According to DFT (LDA), WC-type molybdenum monophosphide has a heat of formation of -0.78 eV/atom.

According to DFT (LDA), Al2Sn2O7 (C2/m, monoclinic) (remark: doubtful: it includes the strain energy of another functional's geometry) has a heat of formation of -2.29 eV/atom.

At the DFT-PBEsol level, Mn2Ni4MgSi (R-3m, rhombohedral) shows a heat of formation of -0.23 eV/atom.

According to DFT-PBE, InGa3Sb4 (P3m1, trigonal) has a heat of formation of -0.13 eV/atom.

At the DFT (LDA) level, PCl3 (P63) (remark: doubtful: it includes the strain energy of another functional's geometry) shows a heat of formation of -0.84 eV/atom.

According to MACE-MPA-0 (machine-learned potential), ScGaAl2O6 (R3, rhombohedral) has a heat of formation of -2.96 eV/atom.

According to DFT-PBE, Tb2CoGe2 (C2/m, monoclinic) has a heat of formation of -0.74 eV/atom.

According to PET-OMat-S (machine-learned potential), Sc4Ru2InAl (Pmmm) has a heat of formation of -0.56 eV/atom.

According to DFT (r2SCAN), Sr2HfTiO6 (P4/mmm) (remark: doubtful: it includes the strain energy of another functional's geometry) has a heat of formation of -3.59 eV/atom.

According to PET-OMat-S (machine-learned potential), HfGeSi (F222, orthorhombic) has a heat of formation of -0.44 eV/atom.

According to MACE-MPA-0 (machine-learned potential), PbMgSSe (Pmm2, orthorhombic) has a heat of formation of -0.81 eV/atom.

At the PW91 level, YSc2In3N6 (Cm) (remark: doubtful: it includes the strain energy of another functional's geometry) shows a heat of formation of -0.74 eV/atom.

At the DFT-PBE level, Ba4BiSb (Cmcm, orthorhombic) shows a heat of formation of -0.82 eV/atom.

At the DFT-PBE level, Sr2ZrRuO6 (P4/mbm, tetragonal) shows a heat of formation of -2.55 eV/atom.

According to PBE+U, GdNiSn (Pnma) has a heat of formation of -0.63 eV/atom.

According to DFT-PBE, Sn3Ge3Si2 (P3m1) has a heat of formation of 0.14 eV/atom.

According to DFT (r2SCAN), Hf2RuNb2N5 (R3m, rhombohedral) (remark: doubtful: it includes the strain energy of another functional's geometry) has a heat of formation of -1.15 eV/atom.

According to DFT (r2SCAN), SnWS4 (P2/m, monoclinic) (remark: doubtful: it includes the strain energy of another functional's geometry) has a heat of formation of -0.47 eV/atom.

At the r2SCAN+rVV10 level, La4PdNiO8 (C2/m) (remark: not the ground state; doubtful: it includes the strain energy of another functional's geometry) shows a heat of formation of -2.83 eV/atom.

At the SevenNet-l3i5 (machine-learned potential) level, HfZr (R-3m, rhombohedral) shows a heat of formation of 0.02 eV/atom.

At the DFT-PBEsol level, Cd2MgPb (P63/mmc, hexagonal) shows a heat of formation of 0.14 eV/atom.

According to DFT-PBE, WTaSb2 (P-6m2, hexagonal) has a heat of formation of 0.41 eV/atom.

According to SevenNet-l3i5 (machine-learned potential), hafnium titanate (P4/mmm, tetragonal) has a heat of formation of -3.08 eV/atom. Experimentally, HfTiO4 (orthorhombic alpha-PbO2 type, disordered, Pbcn) has a formation enthalpy of -2034 kJ/mol (powder, 298 K, oxide-melt solution calorimetry with tabulated oxide enthalpies).

According to DFT-PBEsol, Y2Sc4GaN7 (I4mm, tetragonal) has a heat of formation of -1.67 eV/atom.